hexagonal CaZnOTe [P6₃mc, no. 186] (using the SrZnOTe cell parameters) was studied in DFT (PBEsol), where its calculated direct band gap equals 1.524 eV. 2H-zinc(II) selenide was studied in hybrid DFT (HSE06), where its calculated direct band gap equals 2.473 eV. As measured, ZnSe (P63mc) has a band gap of 2.83 eV (wurtzite). wurtzite cadmium(II) oxide (+3% biaxial strain parallel to (101̄0)) was studied in r2SCAN+D4 (remark: doubtful: the gap is so narrow that the bands may be crossed or inverted), where its calculated direct band gap equals 0.126 eV. When CdO (Fm-3m) is measured, the smallest direct gap is 2.29 eV (polycrystal, optical, degenerate n-type, annealed at 1000 C, Burstein-shifted, photocurrent spectroscopy). rhombohedral SrCaPBr [R3m, no. 160] was studied in hybrid DFT (HSE06), where its calculated direct band gap equals 2.540 eV and its directionally averaged hole effective mass (harmonic mean) equals 0.733 m₀. Within GW (G0W0 from r2SCAN), rhombohedral NaSbTe₂ [R3̄m, no. 166] is found to have a calculated direct band gap of 1.574 eV. In the lab, NaSbTe2 (alloy, Fm-3m) shows a band gap of 0.47 eV. Within DFT (LDA), Cu2InGaSe2S2 [Fmm2] is found to have a calculated direct band gap of 0.167 eV. Experimentally, Cu2InGaSe2S2 (alloy, I-42d) has a band gap of 1.56 eV (nanostructure, 295 K, optical absorption). trigonal silver aluminium sulfide [P3m1, no. 156] was studied in HISS, where its calculated direct band gap equals 3.525 eV. As measured, AgAlS2 (chalcopyrite, I-42d) has a band gap of 3.13 eV. Within DD-PBE0, trigonal BeZn₅S₄Se₂ [P3m1, no. 156] is found to have a calculated direct band gap of 3.104 eV. Within hybrid DFT (HSE06), tetragonal Ba₃BeN₂S [P4/mmm, no. 123] is found to have a calculated direct band gap of 0.985 eV. trigonal ScInN₂ [P3m1, no. 156] (under uniaxial strain of -3% in the [11̄00] direction) was studied in WC, where its calculated direct band gap equals 1.265 eV. Within hybrid DFT (HSE06), orthorhombic aluminium monoxide [Imm2, no. 44] (using the GaO cell parameters) is found to have a calculated direct band gap of 3.712 eV. Within hybrid DFT (HSE06), trigonal ZnHfN₂ [P3m1, no. 156] is found to have a calculated direct band gap of 3.682 eV.